* SnGeTe2 [Pm], +2% biaxial strain in the (001) plane: PBE unit-cell parameter a 4.621 Å, unit-cell parameter b 4.451 Å, unit-cell parameter c 6.306 Å, ρ 5.728 g/cm^3, avg. NN distance rNN 2.907 Å, minimum first-shell coordination distance d_min of Ge 2.835 Å
* BaSnO2 [P4mm, no. 99]: r²SCAN+rVV10 formation energy per atom -2.1 eV/atom
* PtNi3GeSi3 [Pm, no. 6]: LDA total density of states (TDOS) at EF 0.317 states/eV per atom
* GaAl2N3 [Cm, no. 8], +1% biaxial strain parallel to (001): MACE-MPA-0 (machine-learned potential) elastic strain energy 2.298 meV per atom, mean biaxial stress (tension positive) 3.287 GPa
* pyrite-type cobalt diselenide, ε = +2% along [111], all other strain components zero: PET-MAD-S 1.6 (machine-learned potential) elastic strain energy 3.410 meV per atom, longitudinal stress in uniaxial tension (+) or compression (−) 3.282 GPa
* ScNbNi2 [Pm], -1.2% uniaxial strain along [100]: PBEsol cell volume per atom 15 Å³/atom
* L12 Pd3Pt: r2SCAN cell volume per atom 15 Å³/atom
* hexagonal close-packed thallium: PET-OMAD-S (machine-learned potential) (remark: without LO-TO splitting) top zone-centre optical mode 80 cm-1
* MoSeS (molybdenum sulfide selenide) [P-6m2, no. 187]: HSE06@PBE calculated smallest valence-to-conduction band gap at the same k-point 2.040 eV
* Fe6GaBi [P-6m2, no. 187]: WC net magnetization 1.8 Bohr magnetons per atom
* WGe2 [I4/mmm], +0.75% uniaxial strain along [001]: PBEsol average lateral strain -0.150 %
* WMoO6 [P4mm, no. 99], uniaxial strain ε = -0.8% along [100]: PBE (remark: without LO-TO splitting) top zone-centre optical mode 993 cm-1
* GaSbSeTe2, sheet: HSE06@PBE calculated energy band gap 0.6 eV
* As4Se4BrClI2, 2D sheet, uniaxial strain of +2.25% parallel to the shortest primitive vector, no Poisson relaxation: TPSS (remark: doubtful: the k-points may have missed a band edge, or a crossing of bands) effective mass of electrons 0.38 m_e
* Ge4SSe3 [Pm], -0.5% uniaxial strain along [010]: rev-vdW-DF2 unit-cell parameter a 4.391 Å, unit-cell parameter b 3.825 Å, unit-cell parameter c 10.92 Å, ρ 5.065 g/cm^3, avg. NN distance rNN 2.540 Å, minimum first-shell coordination distance d_min of S 2.436 Å
* PbFCl-type SrFBr: PBE effective mass of electrons 0.33 m_e
* In3PAs2 [P3m1, no. 156]: PET-OMAD-S (machine-learned potential) elastic stiffness constant C44 22.91 GPa, Hill-averaged Poisson ratio 0.294, Vickers hardness HV from an empirical formula 4.041 GPa, longitudinal wave velocity of the polycrystalline aggregate 4.145 km s⁻¹, polycrystalline shear wave velocity 2.241 km s⁻¹, Debye characteristic temperature from elastic data 247.3 K
* Zn2InAl3O8 [R-3m, no. 166]: PBEsol elastic stiffness constant C13 105.8 GPa, elastic stiffness constant C33 373.1 GPa, elastic stiffness constant C44 78.22 GPa, Hill-averaged Poisson ratio 0.285, longitudinal wave velocity of the polycrystalline aggregate 7.595 km s⁻¹, polycrystalline shear wave velocity 4.161 km s⁻¹
* CuSbSe2 (copper antimony diselenide) [P2_1/m, no. 11]: LDA calculated energy band gap 0.0 eV; vs lab value: CuSbSe2 (Pnma): optical gap = 1.04 eV (taken as an indirect gap, at an unstated temperature, by diffuse reflectance, on a powder)
* GaAl2N2P [P21]: vdW-DF-cx effective mass of electrons 0.23 m_e
* cubic potassium niobate: LAK cell volume per atom 13 Å³/atom; vs lab value: KNbO3 (P4mm): volume = 12.98 Å³/atom (diffraction)
* TlAsI4 [Cmmm], on the lattice of TlSbI4: PBE0@PBE calculated energy band gap 1.7 eV
* HfSi3O8 [Fmm2], at 1.5 GPa: HSE06@PBE calculated smallest valence-to-conduction band gap at the same k-point 6.567 eV
* Ti2Mo2CN [I-4m2, no. 119]: PBEsol cell volume per atom 12 Å³/atom